Calculations on strontium tellurite (SrTeO3) (Cc) (spin-paired calculation) with r²SCAN yield a theoretical least direct gap of 4.09 eV.

With HSE, we obtain for silicon(II) bromide (SiBr2) (Pnma) a theoretical least direct gap of 2.61 eV.

With HSE, we obtain for BPSe4 (I222) a theoretical least direct gap of 1.69 eV.

With HSE, we obtain for CdBa2As2 (Ibam) a theoretical least direct gap of 1.42 eV.

With r2SCAN+D4, we obtain for niobium oxydiiodide (NbOI2) (C2) a theoretical least direct gap of 1.14 eV.

With HSE, we obtain for NaBa2TlPo4 (I-42m) a theoretical least direct gap of 1.09 eV.

Calculations on AuHS (C2/m) with HSE yield a theoretical least direct gap of 2.23 eV.

Calculations on cristobalite-type boron orthophosphate (I-4) with HSE yield a theoretical least direct gap of 9.76 eV.

Calculations on Ge2ON2 (Cmc21) with HSE yield a theoretical least direct gap of 4.64 eV.

Calculations on KSi2N3 (Cc) with HSE yield a theoretical least direct gap of 4.08 eV, a density of 3.40 g/cm³ and an energy above competing phases of 287 meV/atom.

Calculations on La2O2Te (I4/mmm) with HSE yield a theoretical least direct gap of 3.05 eV.

With HSE, we obtain for SnSr3Te4 (Fmm2) a theoretical least direct gap of 1.68 eV.

Calculations on B4P4N4Se3 (Cm) with HSE yield a theoretical least direct gap of 3.09 eV.

Calculations on BaCs2O2 (I-42d) with HSE yield a theoretical least direct gap of 3.09 eV, a density of 5.26 g/cm³ and an energy above competing phases of 65 meV/atom.

Calculations on Al3CuP2S2 (Pmn21) with HSE yield a theoretical least direct gap of 2.16 eV.

With HSE, we obtain for LiTh2N3 (Immm) a theoretical least direct gap of 1.08 eV.

Measurements on AgI (P63mc) find a band gap of 2.8 eV. With HSE, we obtain for silver monoiodide (AgI) (P3m1) a theoretical least direct gap of 2.60 eV.

Calculations on SnGaAgSe4 (I-4) with HSE yield a theoretical least direct gap of 1.85 eV.

Measurements on PbO (P4/nmm) find a smallest direct gap of 2.84 eV (300 K, optical absorption). Calculations on plumbous oxide (PbO) (Pnma) with HSE yield a theoretical least direct gap of 2.81 eV.

With HSE, we obtain for Sr(N3)2 (I4/mmm) a theoretical least direct gap of 4.13 eV.

With HSE, we obtain for nitrate of soda (NaNO3) (P-62c) a theoretical least direct gap of 4.93 eV.

With HSE, we obtain for GaBN2 (I-42d) a theoretical least direct gap of 4.23 eV, a density of 5.49 g/cm³ and an energy above competing phases of 236 meV/atom.

In experiments on Mg2Si (Fm-3m), the smallest direct gap is 2.27 eV (antifluorite, E0 transition at k = 0, tentative assignment, electroreflectance). Calculations on cubic dimagnesium silicide with HSE yield a theoretical least direct gap of 2.57 eV.

Calculations on NeP2 (P63/mmc) with HSE yield a theoretical least direct gap of 2.88 eV.

With HSE, we obtain for VNbK2O6 (R3m) a theoretical least direct gap of 3.51 eV.

Calculations on PbICl (P4/nmm) with HSE yield a theoretical least direct gap of 3.50 eV.

With HSE, we obtain for TiCs2S3 (Cmcm) a theoretical least direct gap of 2.23 eV.

Calculations on TlYSe2 (R-3m) with HSE yield a theoretical least direct gap of 2.58 eV and a theoretical band gap with spin-orbit coupling of 1.62 eV.

Calculations on BiCaK (Pnma) with HSE yield a theoretical least direct gap of 1.42 eV.

Calculations on cubic double perovskite AuBiCs2Br6 with HSE yield a theoretical least direct gap of 2.24 eV.

With HSE, we obtain for AlK3O3 (C2/m) a theoretical least direct gap of 4.62 eV.

With HSE, we obtain for RbMgAlF6 (Imma) a theoretical least direct gap of 9.11 eV.